{"formula": "tetragonal AgZnGaAl₂", "sg": "I4mm", "xc": "HSE", "remark": "doubtful: it includes the strain energy of another functional's geometry", "formation enthalpy [eV per atom]": 0.1}
{"formula": "rhombohedral Ta₂Ti₃Mn", "sg": "R-3m", "xc": "GGA-PBEsol", "cell volume per atom [Å^3/atom]": 16}
{"formula": "LaW2Al4", "sg": "I4/mmm", "xc": "GGA-PBEsol", "remark": "without LO-TO splitting", "top zone-centre optical mode [1/cm]": 368}
{"formula": "rhombohedral Lu₂ZrN₂", "sg": "R-3m", "xc": "rVV10", "cell volume per atom [Å^3/atom]": 16}
{"formula": "monoclinic Cs₂Al₂P₂S", "sg": "C2/m", "case": "+2% biaxial strain in the (001) plane, other dimensions held", "xc": "PBEsol+D3(BJ)", "calculated bandgap [eV]": 1.7}
{"formula": "orthorhombic MgSO₄", "sg": "Cmcm", "case": "at 2.5 GPa", "measured": "MgSO4 (Pnma) at ambient pressure: highest zone-centre phonon 1256 cm⁻¹ (powder, Raman spectroscopy)", "xc": "r²SCAN", "remark": "without LO-TO splitting", "top zone-centre optical mode [1/cm]": 1255}
{"formula": "tetragonal Nb₃Au₂", "sg": "I4/mmm", "case": "+1.2% biaxial strain in the (001) plane", "xc": "LDA", "calculated bandgap [eV]": 0.0}
{"formula": "cubic NaAg₃ZrTe₄", "sg": "P-43m", "xc": "r²SCAN", "min. optical phonon freq. at Γ (imag. as negative) [1/cm]": 34.81, "orientationally averaged electronic relative permittivity ε_r,∞": 6.035, "directionally averaged long-wavelength refractive index": 2.457, "extraordinary minus ordinary refractive index": 0.000}
{"formula": "triclinic In₂AlGa₃As₆", "sg": "P1", "case": "on the lattice of In2AlGa3P6", "xc": "r²SCAN", "min. optical phonon freq. at Γ (imag. as negative) [1/cm]": 43.65, "orientationally averaged electronic relative permittivity ε_r,∞": 10.11, "directionally averaged long-wavelength refractive index": 3.180}
{"formula": "3R-GaSe", "case": "+1% uniaxial strain along [1-100]", "xc": "LDA", "min. optical phonon freq. at Γ (imag. as negative) [1/cm]": 55.49}
{"formula": "monoclinic CaMgFe₄O₆", "sg": "C2/m", "xc": "GGA-PBEsol", "ρ [g/cm^3]": 5.269, "average nearest-neighbor distance [Å]": 2.075, "cell length a [Å]": 5.275, "lattice parameter b [Å]": 9.214, "cell parameter along the c axis [Å]": 5.265, "lattice parameter β (conventional cell) [°]": 109.0}
{"formula": "trigonal TiPtS₄", "sg": "P-3m1", "xc": "r²SCAN+D3(BJ)", "formation enthalpy [eV per atom]": -1.0}
{"formula": "V3Zn6Al2Ga", "sg": "C2/m", "xc": "r²SCAN", "cell volume per atom [Å^3/atom]": 14}
{"formula": "orthorhombic Ba₂Pd₂SiGe₅", "sg": "Amm2", "case": "+2.4% shear strain between [010] and [100]", "xc": "HSE", "D(E) averaged from about 0.2 eV below to about 0.2 eV above E_F [states/eV per atom]": 0.307, "energy relative to the unstrained structure [meV per atom]": 0.684, "σ_shear [GPa]": 0.538}
{"formula": "trigonal Hf₂CN₄", "sg": "P-3m1", "xc": "PET-OMAD-S (machine-learned potential)", "formation enthalpy [eV per atom]": -1.2}
{"formula": "Cd3InGa2P3Se3", "sg": "Cm", "xc": "PET-OMAD-S (machine-learned potential)", "arithmetic mean of the Voigt and Reuss shear moduli [GPa]": 26.50, "modulus of elasticity (Hill average) [GPa]": 69.43, "highest Gamma-point phonon wavenumber of the calculated cell [1/cm]": 340.0, "energy relative to the composition-weighted average of CdInPSe and CdGaPSe in their R3m forms [meV per atom]": -2.646, "Poisson's ratio (Hill)": 0.310, "speed of sound (longitudinal, polycrystalline) [km/s]": 4.310}
{"formula": "rhombohedral NiSe", "sg": "R-3m", "case": "on the lattice of NiTe", "xc": "LDA", "remark": "without LO-TO splitting", "top zone-centre optical mode [1/cm]": 270}
{"formula": "rhombohedral Sc₂Al₃Ge", "sg": "R-3m", "xc": "OFR2", "formation enthalpy [eV per atom]": -0.5}
{"formula": "monoclinic ScVO₄", "sg": "P2/c", "xc": "r²SCAN+D3(BJ)-ATM", "min. optical phonon freq. at Γ (imag. as negative) [1/cm]": 81.80, "orientationally averaged electronic relative permittivity ε_r,∞": 6.044, "directionally averaged long-wavelength refractive index": 2.458}
{"formula": "rhombohedral SrCaNBr", "sg": "R-3m", "xc": "PET-OMAD-S+D3(BJ) (machine-learned potential)", "cell volume per atom [Å^3/atom]": 21}
{"formula": "monoclinic NaSbSe₃", "sg": "C2/m", "case": "on the lattice of NaPSe3", "xc": "HISS+SOC", "calculated bandgap [eV]": 1.7}
{"formula": "Mo", "sg": "Im-3m", "case": "-1.5% uniaxial strain along [001]", "measured": "unstrained Mo (Im-3m): band gap 0 eV (a metal, no gap)", "xc": "HSE", "calculated bandgap [eV]": 0.0}
{"formula": "arsenopyrite-type FeAsTe", "case": "-3% uniaxial strain along [010]", "xc": "N12", "remark": "without LO-TO splitting", "top zone-centre optical mode [1/cm]": 359}
{"formula": "orthorhombic PdP₂O₆", "sg": "Pmna", "case": "+3% uniaxial strain along [100]", "xc": "HSE", "calculated bandgap [eV]": 3.9}